Simulation summary

1. orthorhombic Ti2V4Co5Ir [Imm2, orthorhombic]: PBEsol computed bandgap energy 0.0 eV
2. monoclinic Sc2CoSi2 [C2/m, monoclinic], (010) slab, 3.9 Å thick layer: HSE06 computed bandgap energy 0.0 eV
3. orthorhombic Ca2SnS2O2 [Pbam, orthorhombic]: HSE06 computed bandgap energy 1.9 eV
4. V3C [Pnma], (010) surface, 9.8 Å film: r2SCAN computed bandgap energy 0.0 eV
5. orthorhombic Ge3Si2C3 [Fmm2, orthorhombic]: HSE06 computed bandgap energy 0.9 eV
6. trigonal TiVN [P3m1, trigonal], (11-20) slab, 7.2 Å thick layer: PBEsol+DMFT computed bandgap energy 0.0 eV
7. tetragonal HfPd2In [P4/mmm, tetragonal]: PBEsol+DMFT computed bandgap energy 0.0 eV [experiment: HfPd2In (Heusler, Fm-3m): band gap = 0 eV (a metal, no gap)]
8. cubic Sc2IrCo [Fm-3m, cubic]: optB88-vdW computed bandgap energy 0.0 eV
9. monoclinic Cu2Ga2SeTe3 [Cm, monoclinic]: HSE06 computed bandgap energy 0.6 eV
10. monoclinic Sn6SSe5 [C2/m, monoclinic]: PBEsol computed bandgap energy 0.0 eV
11. MgS [Cmc21]: LAK computed bandgap energy 4.6 eV
12. K2PtH4 [P42/mnm], (100) surface, 8.3 Å film: HISS computed bandgap energy 4.4 eV
13. cubic NbGaF6 [Fm-3m, cubic], (001) slab, 13.4 Å thick layer: LDA computed bandgap energy 2.8 eV
14. Li2EuGeS4 [I-42m], (100) surface, 13.0 Å film: HSE06 computed bandgap energy 1.9 eV [experiment: bulk Li2EuGeS4 (tetragonal, I-42m): band gap = 2.54 eV]
15. orthorhombic ordered Mg0.5Cd0.5S [Pmc21, orthorhombic], (110) slab, 14.1 Å thick layer: HISS+SOC computed bandgap energy 3.7 eV
16. tetragonal ordered Hf1.5Zr0.5Pd [P4mm, tetragonal]: rev-vdW-DF2 computed bandgap energy 0.0 eV
17. monoclinic ordered InAs0.5Sb0.5 [C2/m, monoclinic], (010) slab, 10.1 Å thick layer: HSE06 computed bandgap energy 0.0 eV [experiment: InAs0.5Sb0.5 (alloy, zinc blende, F-43m): band gap = 0.11 eV (film, 5 K, magneto-infrared transmission)]
18. Gd2S3-type scandia: DSH computed bandgap energy 5.0 eV [experiment: Sc2O3 (Ia-3): band gap = 6.0 eV (approximate)]
19. Ti3MoS4Se2Te2 [Cm]: r²SCAN+D3(BJ) (remark: doubtful: the gap is so narrow that the bands may be crossed or inverted) computed bandgap energy 0.0 eV
20. tetragonal K2NiCl5 [I4mm, tetragonal]: r²SCAN+rVV10 computed bandgap energy 0.7 eV
21. orthorhombic Ba2In [Pnma, orthorhombic], (100) slab, 15.7 Å thick layer: PBEsol computed bandgap energy 0.0 eV
22. SnPb2Cd2S5 [Cm]: PBEsol computed bandgap energy 0.3 eV
23. monoclinic HfTiPt2Se8 [C2, monoclinic], sheet, 1-layer: rVV10 computed bandgap energy 0.7 eV
24. orthorhombic In3GaAl2P6 [C222, orthorhombic]: PBEsol computed bandgap energy 1.4 eV
25. hexagonal Ti4AuInC2 [P-6m2, hexagonal], (11-20) slab, 7.7 Å thick layer: r²SCAN+SOC computed bandgap energy 0.0 eV
26. orthorhombic BaMgSnAs2 [Cmc21, orthorhombic], (100) slab, 9.1 Å thick layer: HSE06 computed bandgap energy 0.8 eV
27. orthorhombic Ba2PN3 [Cmcm, orthorhombic], (110) slab, 10.9 Å thick layer: HSE06 computed bandgap energy 1.5 eV
28. tetragonal vanadium nitride [I41md, tetragonal], (110) slab, 6.6 Å thick layer: r2SCAN computed bandgap energy 0.2 eV [experiment: bulk VN (NaCl type, Fm-3m): band gap = 0 eV (a metal, no gap)]
29. triclinic V3Mo3Al [P-1, triclinic], (001) slab, 11.4 Å thick layer: r2SCAN computed bandgap energy 0.0 eV
30. CaGdLi2Pb2 [C2/m]: HSE12s computed bandgap energy 0.0 eV
31. Sc6Si2C [Fm-3m], (111) surface, 10.0 Å film: HSE12s computed bandgap energy 0.0 eV
32. trigonal MgIn6Sn2 [P-3m1, trigonal], (11-20) slab, 7.8 Å thick layer: HSE06 computed bandgap energy 0.0 eV